Relaxed structures from a DFT study of HfS2 (P-3m1) with Br on 2.08% of the S sites (6.2×10²⁰ cm⁻³); bulk layered crystal, periodic array of neutral dopants, at the undoped r2SCAN+rVV10 lattice

They can include metastable forms, forms that only their symmetry keeps from distorting, and reference structures, such as a clean host or a free molecule. Many lattices were held, and may come from another functional.

A doped cell (1 Br, 24 Hf and 47 S atoms), relaxed in r2SCAN+rVV10 on the undoped crystal's lattice:
72
Lattice="0 0 11.7602 0 12.5762 0 -10.8913 -6.2881 0" pbc="T T T"
Hf -7.239 0.025 0.004
Hf -9.065 3.114 0.004
Hf -5.477 3.151 0.006
Hf -3.651 6.313 0.005
Hf -5.414 9.439 0.005
Hf -1.826 9.402 0.004
S -7.27 -4.171 1.412
S -9.063 -1.064 1.412
S -5.431 -1.039 1.434
S -3.621 2.116 1.412
S -9.097 5.239 1.412
S -5.461 5.249 1.434
S -1.826 5.223 1.412
S 0.001 8.368 1.433
S -1.793 11.527 1.411
S -7.26 2.097 1.456
S -3.63 8.383 1.456
Br 0 2.097 1.602
S -7.265 -2.096 4.448
S -3.632 -2.092 4.446
S -9.079 1.049 4.446
S -5.445 1.049 4.446
S -7.262 4.196 4.446
S -3.628 4.192 4.448
S -5.449 7.337 4.446
S -1.815 7.337 4.446
S -0.001 10.486 4.448
S -9.075 -5.24 4.457
S -1.819 1.048 4.457
S -0.001 4.196 4.457
Hf -9.074 -3.141 5.892
Hf -5.446 -3.143 5.878
Hf -7.262 0.003 5.878
Hf -3.635 -0.001 5.887
Hf -0.001 -0.001 5.892
Hf -9.076 3.145 5.878
Hf -5.448 3.145 5.878
Hf -1.819 3.147 5.891
Hf -7.258 6.288 5.887
Hf -3.632 6.291 5.878
Hf -0.001 6.293 5.886
Hf -1.817 9.433 5.878
S -7.258 -4.191 7.319
S -9.076 -1.043 7.319
S -5.449 -1.048 7.315
S -1.819 -1.049 7.319
S -7.262 2.098 7.313
S -3.635 2.097 7.319
S -0.002 2.098 7.32
S -9.075 5.239 7.319
S -5.445 5.24 7.315
S -1.818 5.245 7.318
S -3.632 8.386 7.313
S -0.001 8.388 7.315
S -9.101 -5.224 10.33
S -7.217 -2.071 10.279
S -9.071 1.044 10.319
S -5.444 1.055 10.319
S -1.79 1.063 10.331
S -7.267 4.192 10.32
S -3.672 4.217 10.279
S 0.001 4.165 10.33
S -5.447 7.343 10.319
S -1.82 7.331 10.319
S 0 10.431 10.279
S -3.623 10.48 10.319
Hf -8.962 -3.077 11.66
Hf -1.929 3.21 11.66
Hf 0.001 12.445 11.66
Hf -3.624 0.003 11.751
Hf -7.266 6.292 11.751
Hf 0 6.282 11.751
